Simulation summary

formula; space group; system; experimental value; functional; result
Sr-Zr-Ni compound SrZrNi2; #123; -; -; PBEsol+DMFT; calculated bandgap energy 0.0 eV
B1 GaN; -; ε_biax = +4.5% in the (110) plane; unstrained GaN (P63mc): volume = 11.52 Å³/atom (diffraction); PET-OMat-S (machine-learned potential); mean atomic volume 11 Å³/atom